{"compound": "tetragonal Zr4CSb4", "space_group": "I4/mmm", "method": "PET-OMAD-S (machine-learned potential)", "volume per atom [Å^3/atom]": 29.9}
{"compound": "rhombohedral SnAl2CaO6", "space_group": "R32", "system": "at 5 GPa", "method": "rigid-ion Morse (force field)", "volume per atom [Å^3/atom]": 9.8}
{"compound": "alpha-quartz silica", "system": "at 3 GPa", "method": "DFT-PBE", "volume per atom [Å^3/atom]": 12.4, "expt.": "SiO2 (P3221) at ambient pressure: volume 13.03 Å³/atom (diffraction)"}
{"compound": "rhombohedral Ti2WV2C5", "space_group": "R-3m", "method": "MACE-MPA-0 (machine-learned potential)", "volume per atom [Å^3/atom]": 9.7}
{"compound": "monoclinic Al2CuAg", "space_group": "P2/m", "system": "-2.4% biaxial strain in the (001) plane", "method": "DFT-r2SCAN", "volume per atom [Å^3/atom]": 14.7}
{"compound": "cubic InAg2Au", "space_group": "Fm-3m", "system": "at 12 GPa", "method": "MACE-MPA-0 (machine-learned potential)", "volume per atom [Å^3/atom]": 17.2}
{"compound": "ScAlO3", "space_group": "R3", "method": "MACE-MPA-0 (machine-learned potential)", "volume per atom [Å^3/atom]": 10.3, "expt.": "ScAlO3 (Pnma): volume 9.30 Å³/atom (283 K, diffraction)"}
{"compound": "cubic Ti2PbBaO6", "space_group": "Fm-3m", "system": "at 16 GPa", "method": "PET-MAD-S 1.6 (machine-learned potential)", "volume per atom [Å^3/atom]": 11.5}
{"compound": "orthorhombic Al3InP2As2", "space_group": "Pmm2", "system": "at 1 GPa", "method": "DFT-r2SCAN", "volume per atom [Å^3/atom]": 22.6}
{"compound": "HfZrSe4", "space_group": "P21/m", "method": "SevenNet-l3i5 (machine-learned potential)", "volume per atom [Å^3/atom]": 23.4}
{"compound": "Zr2PtNi", "space_group": "P4/mmm", "method": "PET-OMat-S (machine-learned potential)", "volume per atom [Å^3/atom]": 17.7}
{"compound": "trigonal InGe2SbTe5", "space_group": "P3m1", "method": "rev-vdW-DF2", "volume per atom [Å^3/atom]": 29.6}
{"compound": "cubic GaRuFe2", "space_group": "Fm-3m", "method": "DFT-PBEsol", "volume per atom [Å^3/atom]": 12.4}
{"compound": "In3AlN4", "space_group": "R3m", "method": "DFT-PBEsol", "volume per atom [Å^3/atom]": 14.2}
{"compound": "TaPtAs2I2", "space_group": "Pm", "method": "PBE+D3(BJ)", "volume per atom [Å^3/atom]": 24.9}
{"compound": "trigonal Sn2SSe2Te", "space_group": "P3m1", "system": "-1% biaxial strain in the (0001) plane", "method": "PBE+D3(BJ)", "volume per atom [Å^3/atom]": 25.5}